Task: estimate the GGA-PBEsol result for rhombohedral ordered AlP0.4As0.4Sb0.2 in R3m.
Answer: volume per atom 23.1 Å³/atom

Task: estimate the r2SCAN+D3(BJ) result for orthorhombic TiBrI2 in Ama2 (+2% strain applied along the [010] axis).
Answer: distance from iodine to the furthest atom in its first coordination sphere 2.795 Å and ⟨ε_⊥⟩ -0.237 %

Q: What does HSE06 hybrid DFT give for HgBi2O4 in C2/m?
A: The E_f is -0.84 eV atom⁻¹.

Task: estimate the MACE-MPA-0 (machine-learned potential) result for trigonal Y9In3O2 in P-3m1.
Answer: volume per atom 24.6 Å³/atom

Q: What does GGA-PBEsol give for BaMgAuSi2 in I-4m2?
A: The average DOS within approximately ±0.2 eV of the Fermi level is 0.288 states/eV per atom, the Voigt–Reuss–Hill shear modulus is 48.69 GPa, the polycrystalline Young's modulus (Hill) is 119.0 GPa, the elastic stiffness constant C11 is 124.1 GPa, the elastic stiffness constant C12 is 37.50 GPa and the elastic stiffness constant C13 is 47.22 GPa.

Q: What does SCAN give for triclinic In2SnS5 in P1?
A: The electron band mass is 0.31 mₑ.

Q: What does r2SCAN meta-GGA give for Hf6MoCu in Pmmm?
A: The volume per atom is 19.9 Å³/atom.

Q: What does MS2 give for rhombohedral AgBiTe2 in R-3m (initial space group R-3m)?
A: The average DOS within approximately ±0.4 eV of the Fermi level is 0.223 states/eV per atom.

Q: What does r2SCAN+SOC give for orthorhombic PdO2F in C2221 ((010) biaxial strain, ε = -3%)?
A: The calculated electronic band gap is 0.00 eV.

Q: What does optB88-vdW give for cubic Ag2CuSn in Fm-3m (P = 4 GPa)?
A: The average DOS within approximately ±0.2 eV of the Fermi level is 0.219 states/eV per atom and the average v_F is 11.71 10⁵ m/s.

Task: estimate the MACE-MPA-0 (machine-learned potential) result for rhombohedral Nb2Co3Ag2 in R3m.
Answer: B_0 137 GPa

Q: What does r2SCAN meta-GGA give for orthorhombic CoSi2 in Pnnm?
A: The average DOS within approximately ±0.4 eV of the Fermi level is 0.376 states/eV per atom.

Task: estimate the r2SCAN+D3(BJ) result for monoclinic C4H7BrINS2 in Cc (P = 3 GPa).
Answer: lowest ω_opt(Γ) (< 0 if imaginary) 45.03 cm⁻¹

Q: What does r2SCAN meta-GGA give for rhombohedral Cd6S5Te in R3?
A: The volume per atom is 26.9 Å³/atom.

Task: estimate the GGA-PBEsol result for Sn4Cd2S3Te3 in P3m1.
Answer: E_f -0.35 eV atom⁻¹

Q: What does rSCAN give for CuAl6 in C2/m?
A: The average DOS within approximately ±0.2 eV of the Fermi level is 0.323 states/eV per atom.

Q: What does BEEF-vdW give for cubic Co3CuO in Pm-3m?
A: The lowest ω_opt(Γ) (< 0 if imaginary) is 107.5 cm⁻¹.

Task: estimate the GGA-PBEsol result for trigonal In4Al2PAs5 in P3m1.
Answer: hole effective mass (harmonic mean over directions) 0.086 mₑ, Voigt–Reuss–Hill shear modulus 30.22 GPa, polycrystalline Young's modulus (Hill) 78.06 GPa, elastic stiffness constant C11 105.9 GPa and elastic stiffness constant C12 45.24 GPa

Q: What does DFT-LDA give for tetragonal Pt5Li4 in I4/mmm (remark: doubtful: it includes the strain energy of another functional's geometry)?
A: The E_f is -0.40 eV atom⁻¹.

Task: estimate the r2SCAN meta-GGA result for monoclinic ordered Cs2Mg0.5Cd0.5Sn in C2/m.
Answer: B_0 12 GPa

Task: estimate the GGA-PBEsol result for trigonal TlSnSbBr6 in P312 ((0001) biaxial strain, ε = -2.4%).
Answer: E(ε) − E(0) 2.860 meV/atom and direction-averaged in-plane stress σ_ip (positive for tension) -0.492 GPa

Q: What does mBEEF give for Ni3AuSn2 in P6/mmm (P6/mmm order with 33% unlike pairs) (remark: doubtful: it includes the strain energy of another functional's geometry)?
A: The energy per atom referenced to the P6/mmm-ordered phase with 67% unlike pairs is -16.83 meV/atom.

Q: What does HSE06+D3 give for trigonal ZnBi2S4 in P-3m1?
A: The electron band mass is 0.81 mₑ.

Task: estimate the HSE06 hybrid DFT result for C15 HfW2 in Fd-3m.
Answer: volume per atom 18.2 Å³/atom
Experiment gives HfW2 (Fd-3m) a volume of 18.08 Å³/atom (diffraction).